Calculated properties

PBE0 run on orthorhombic BeCO₃ [Ama2, no. 40] finished: calculated smallest direct gap = 8.98 eV, density = 2.25 g/cc, formation energy ΔEcp relative to the most competing phases = -62 meV/atom
r²SCAN run on cubic AlP, spin-restricted finished: volume per atom = 20.6 Å^3/atom
r²SCAN run on tetragonal Rb₂CoF₆ [I4/mmm, no. 139] finished: density = 3.83 g/cc, formation energy ΔEcp relative to the most competing phases = -103 meV/atom, atomization energy per atom = 3.85 eV per atom
r²SCAN run on Si2As2H [Pbam] finished: E_form = -0.04 eV per atom
PBE run on cubic Rb₃BiF₆ [Fm-3m, no. 225] finished: E_form = -2.59 eV per atom
PBE run on tetragonal KCuTe [I4/mmm, no. 139] finished: volume per atom = 42.4 Å^3/atom; vs measured: KCuTe (P63/mmc): volume 28.57 Å³/atom (diffraction)
r2SCAN+U run on orthorhombic Ba₄Fe₄O₁₁ [Amm2, no. 38] finished: density = 5.82 g/cc, formation energy ΔEcp relative to the most competing phases = 2 meV/atom
a study of an altermagnet's splitting in HSE06 (with r2SCAN's k-mesh correction) run on monoclinic CsAgAlF₆ [C2/c, no. 15] (remark: from a coarse k-mesh) finished: mean altermagnetic spin-splitting energy calculated with the HSE06 hybrid functional = 0.018 eV
HSE06+D3 run on KPbF3 [R3c] finished: calculated bandgap = 5.31 eV
r²SCAN run on orthorhombic Ca₂VSbO₆ [Cmc2₁, no. 36] finished: volume per atom = 14.8 Å^3/atom
r2SCAN+U run on LuFe2O4 [Pm] finished: largest atomic magnetic moment = 3.83 μ_B, magnetisation μ0M = 0.00 T, energetic preference for ferromagnetism over the lowest-lying alternative ordering = -82 meV per magnetic atom; vs measured: LuFe2O4 (R-3m): net moment 0.414 μB/atom (a saturated moment, from the magnetisation)
r²SCAN run on orthorhombic V₂As [Pmmn, no. 59] finished: E_form = -0.57 eV per atom
PBE run on LaN2 [C2/c] finished: calculated bandgap = 0.00 eV
r²SCAN run on Eu6Sn2NF [Fm-3m] finished: elastic shear modulus = 35.5 GPa, tensile modulus = 85 GPa
r²SCAN run on monoclinic RhVO₄ [P2₁, no. 4] finished: density = 5.96 g/cc, formation energy ΔEcp relative to the most competing phases = -36 meV/atom, atomization energy per atom = 5.43 eV per atom
PBE+U run on rhombohedral FeVMoO₇ [R3, no. 146] finished: E_form = -2.05 eV per atom
r²SCAN run on tetragonal Th₂O₂NH [P-4m2, no. 115] finished: E_form = -2.81 eV per atom
HSE06 run on orthorhombic Ba₂BiInS₅ [Cmc2₁, no. 36] finished: calculated smallest direct gap = 2.76 eV
r2SCAN+rVV10 run on RbK3Pd2C4 [Pm] finished: total magnetic moment per atom = 0.00 Bohr magnetons per atom
r2SCAN+rVV10 run on rhombohedral Li₂PtI₆ [R-3, no. 148] finished: total magnetic moment per atom = 0.00 Bohr magnetons per atom
r²SCAN run on tetragonal Li₄Mn₄NiAs₄ [P4mm, no. 99] finished: density = 4.61 g/cc, formation energy ΔEcp relative to the most competing phases = 108 meV/atom, atomization energy per atom = 3.28 eV per atom, D(EF) = 0.16 per eV per atom
r2SCAN+rVV10 run on NaZnP [R3m] finished: E_form = -0.41 eV per atom
r2SCAN+rVV10 run on tetragonal Ta₂NiOsSe [P4/nmm, no. 129] finished: total magnetic moment per atom = 0.00 Bohr magnetons per atom
r2SCAN+U run on rhombohedral YFeO₂ [R-3m, no. 166] finished: E_form = -2.63 eV per atom
r²SCAN run on K2PtS2 [Immm] finished: elastic shear modulus = 22 GPa, tensile modulus = 55 GPa
r²SCAN run on rhombohedral MnUF₆ [R-3, no. 148] finished: calculated smallest direct gap = 1.28 eV
r²SCAN run on orthorhombic Ba₂La₂Cu₂ZnSiO₁₀ [Fmm2, no. 42] finished: calculated bandgap = 0.84 eV
r²SCAN run on BaMn2N2 [P21/c] finished: calculated bandgap = 0.35 eV
PBE run on orthorhombic V₂Cr₄GeSe [Pmmm, no. 47], spin-restricted finished: E_form = -0.10 eV per atom
r²SCAN run on triclinic PdUO₄ [P-1, no. 2], spin-restricted finished: bulk modulus B = 79 GPa
r²SCAN run on orthorhombic Hf₂VN₃ [Immm, no. 71] finished: E_form = -1.71 eV per atom
a Pourbaix diagram (r2SCAN, with tabulated energies of ions and oxides) run on monoclinic HfO₂, pH: 7 finished: ΔG_pbx (pH 7, 1.23 V) = 0.00 eV per atom, dissolved plus gaseous atom fraction on an O- and H-free basis (pH = 7, E = 1.23 V) = 0.0 %, PBR based on oxygen-containing solid products (pH 7, 1.23 V) = 0.0